Simulation summary

Task: estimate the r2SCAN meta-GGA result for Sc2CoRh [P4/mmm, no. 123] (remark: metallic, and in good metals electrons carry most of the heat).
Answer: B/G 1.85, compressional wave velocity 5.70 km s⁻¹, S-wave velocity VS 3.19 km s⁻¹, Debye velocity 3.55 km s⁻¹, T_Debye 420 K and glass limit of κ_lat 1.1 W/m-K

Task: estimate the r2SCAN meta-GGA result for CaTa2O6 [C2/m].
Answer: stiffness matrix element C44 53.7 GPa, stiffness matrix element C55 71.5 GPa, stiffness matrix element C66 51.0 GPa, stiffness matrix element C15 27.7 GPa, stiffness matrix element C25 6.5 GPa and stiffness matrix element C35 0.3 GPa

Q: What does r2SCAN meta-GGA give for Y2AuGe [Amm2]?
A: The DOS at EF with SOC is 0.31 per eV per atom.

Q: What does r2SCAN meta-GGA give for Rh3PdPt3 [R-3, no. 148]?
A: The atomic volume is 14.7 Å^3/atom.

Task: estimate the r²SCAN+rVV10 result for K2CeSe3 [C2/m, no. 12].
Answer: average volume of potassium atoms by Bader partitioning 21.7 Å3, average volume of cerium atoms by Bader partitioning 19.9 Å3 and average volume of selenium atoms by Bader partitioning 40.8 Å3

Experimentally, Fe (Im-3m) has a longitudinal speed of sound of 6 km/s (298 K, isotropic average from elastic moduli), a transverse speed of sound of 3224 m/s (293 K), a mean speed of sound of 3.47 km/s (polycrystal, 300 K, nuclear resonant inelastic X-ray scattering) and a Debye temperature of 470 K (α (bcc), ferromagnetic).
Task: estimate the r2SCAN meta-GGA result for bcc Fe [Im-3m] (remark: metallic, and in good metals electrons carry most of the heat).
Answer: electronic thermal conductivity at 300 K from the Wiedemann–Franz law (PBEsol) 120 W/m-K, B/G 2.66, compressional wave velocity 5.81 km s⁻¹, S-wave velocity VS 2.91 km s⁻¹, Debye velocity 3.26 km s⁻¹, T_Debye 427 K and glass limit of κ_lat 1.2 W/m-K

Task: estimate the r²SCAN+rVV10 result for Tl2PaI2Cl4 [C2/m, no. 12].
Answer: electron density-of-states effective mass 9.3 m_0, 300 K effective density of conduction-band states NC 7.1e+20 per cm³, energy offset of the next same-spin conduction band 0.04 eV, energy distance to the bottom of the conduction band of opposite spin 0.43 eV, DOS effective mass m*_DOS (holes) 16 m_0 and valence band effective density of states Nv at 300 K 1.6e+21 per cm³

Task: estimate the r²SCAN+rVV10 result for C4H18Ca2Cl4O8 [P21/c, no. 14].
Answer: nearest-neighbour H–O distance 0.97 angstrom, nearest-neighbour H–C distance 1.09 angstrom, nearest-neighbour H–Cl distance 2.10 angstrom and nearest-neighbour Ca–O distance 2.38 angstrom

Q: What does r2SCAN meta-GGA give for Hf2Fe3Ir [R-3m, no. 166]?
A: The avg. Bader charge (Hf) is 1.47 e, the avg. Bader charge (Fe) is -0.28 e and the avg. Bader charge (Ir) is -2.10 e.

Task: estimate the r²SCAN+rVV10 result for Ba2HgS3 [Pnma, no. 62].
Answer: bulk elastic modulus 47 GPa

Task: estimate the r2SCAN meta-GGA result for PrPtAl [Pnma] (remark: metallic, and in good metals electrons carry most of the heat).
Answer: B/G 3.75, compressional wave velocity 3.90 km s⁻¹, S-wave velocity VS 1.73 km s⁻¹, Debye velocity 1.95 km s⁻¹, T_Debye 210 K and glass limit of κ_lat 0.53 W/m-K

Task: estimate the r²SCAN+U result for LiMoO2 [R-3m, no. 166].
Answer: electron effective mass m* 2.50 m_0